BC8 silicon by spline MEAM (force field) => vt (polycrystal) 5.539 km/s, Debye temperature ΘD from the average sound velocity 712.0 K [measured: Debye temperature 517 K (polycrystal, calorimetric, low-temperature heat capacity); Si (Fd-3m): transverse speed of sound 5.41 km/s]
hafnium monosilicide (space group Cmmm), fixed TiSi cell by DFT (PBE) => vt (polycrystal) 2.809 km/s, Debye temperature ΘD from the average sound velocity 383.7 K
rutile nickel fluoride (space group P4₂/mnm) by r2SCAN meta-GGA => vt (polycrystal) 2.959 km/s, Debye temperature ΘD from the average sound velocity 445.3 K [measured: transverse speed of sound 3.088 km/s (rutile, 300 K, isotropic Hill average from single-crystal elastic constants, ultrasonic pulse), Debye temperature 461.9 K (rutile, 300 K, from elastic constants, from Hill average sound velocities at room temperature, ultrasonic pulse)]
MgZn₂Se₃ (space group Imm2) by DFT-LDA => vt (polycrystal) 2.231 km/s, Debye temperature ΘD from the average sound velocity 262.4 K